DFT results

According to mBEEF, ZnTe (zinc telluride) has an atomic volume of 29.2 Å^3/atom. As measured, it has a volume of 28.22 Å³/atom (diffraction). At the DFT-LDA level, InGeO3 (space group P-31m) shows an electron band mass of 0.24 m_0. According to DFT (PBEsol), Zn₂Ni₂PtCoTi₂ (space group #21) has a polycrystalline longitudinal sound velocity of 5.492 km/s, a transverse wave speed c_T in a polycrystalline solid of 2.787 km/s and a Debye characteristic temperature from elastic data of 399.2 K. According to r²SCAN+D3(BJ)-ATM, Cu₃Sr₂BaO₆ (space group #12) has an E_form of -1.90 eV atom⁻¹.